## Al2AsP [P-4m2], fixed Ga2PAs cell
DFT (PBEsol) results
calculated lowest direct bandgap: 1.300 eV

## Ca5OSe4 [I4/mmm]
r2SCAN meta-GGA results
calculated lowest direct bandgap: 2.149 eV

## hexagonal GaP, +0.5% [1-100] uniaxial strain
PW91 results
calculated lowest direct bandgap: 1.322 eV
experiment: GaP (P63mc): band gap 2.19 eV (nanostructure, film, 10 K, photoluminescence excitation)

## CdSeTeZn [R3m], -2.4% (10-10) biaxial strain
HSE06+D3(BJ)-ATM results
calculated lowest direct bandgap: 1.535 eV

## Cs2NaYCl6 [Fm-3m]
GLLB-SC results
calculated lowest direct bandgap: 8.760 eV

## rutile GeO2 [P4_2/mnm], initial structure: rutile
SCAN results
calculated lowest direct bandgap: 2.282 eV
experiment: band gap 4.6 eV (rutile)

## HfO4Si [Cmmm], -1% (001) biaxial strain
GW (G0W0 from PBE) results
calculated lowest direct bandgap: 3.832 eV

## GeHfO4 [Cmmm]
DFT-LDA results
calculated lowest direct bandgap: 1.633 eV

## zinc-blende BP [F-43m], +3% uniaxial strain along [111]
HSE06@PBE results
calculated lowest direct bandgap: 3.742 eV
experiment: BP (F-43m): smallest direct gap 4.25 eV (film, photo- and electroreflectance)

## NaLiCu2Se2 [Immm], -2% biaxial strain in the (001) plane
DFT (PBEsol) results
calculated lowest direct bandgap: 0.740 eV

## In2GaAl3N6 [Cm], +2.4% uniaxial strain along [100]
DFT (PBEsol) results
calculated lowest direct bandgap: 1.377 eV

## marcasite-type P2Ru, external pressure of 8 GPa
DFT (PBE) results
calculated lowest direct bandgap: 1.004 eV